Calculated properties

## Ge₂N₂O (space group Cmc2₁), uniaxially strained by -2% along [010]
PET-OMat-S (machine-learned potential) results
V/N: 14.0 Å^3/atom
expt.: unstrained Ge2N2O (Cmc21): volume 13.68 Å³/atom (diffraction)

## Ge₄Si₅C₃ (space group P3m1), ε_biax = +1.6% in the (0001) plane
MACE-MPA-0 (machine-learned potential) results
elastic strain energy: 3.450 meV atom⁻¹
average in-plane stress (σ_xx + σ_yy)/2 (tensile > 0): 2.174 GPa

## SbGaS₂Se (space group Cmc2₁)
MACE-MPA-0+D3(BJ) (machine-learned potential) results
enthalpy of formation: -0.50 eV atom⁻¹

## TiNi₆Al (space group Pmm2)
PET-OMat-S (machine-learned potential) results
enthalpy of formation: -0.41 eV atom⁻¹

## BaAgSbO₄ (space group P4̄2c)
DFT-PBEsol results
median optical transition energy: 6.875 eV

## ordered Hf₃Al₀.₅Ga₀.₅ (space group P6̄m2)
DFT-r2SCAN results
density of states N(E) averaged over approximately E_F ± 0.2 eV: 0.708 states/eV per atom

## ZnSe (space group P6₃/mmc)
DFT-PBEsol results
K_0: 82 GPa
expt.: ZnSe (zincblende, F-43m): bulk modulus 62.4 GPa

## Cs₂BaZn₂S₄ (space group C2/m)
DFT-PBEsol results
remark: without LO-TO splitting
highest Γ-point phonon frequency: 315 cm⁻¹

## Al2NP (space group R3m), at 8 GPa
DFT-HSE06 results
theoretical bandgap energy: 0.34 eV

## YIrFeB2 (space group I-4m2)
DFT-PBEsol results
enthalpy of formation: -0.61 eV atom⁻¹

## Hf₂MoGe₂ (space group P4/mbm)
DFT-r2SCAN results
K_0: 171 GPa

## Ni₃In₂Bi (space group P6/mmm), ε_biax = +2.25% in the (0001) plane
DFT-HSE06 results
theoretical bandgap energy: 0.00 eV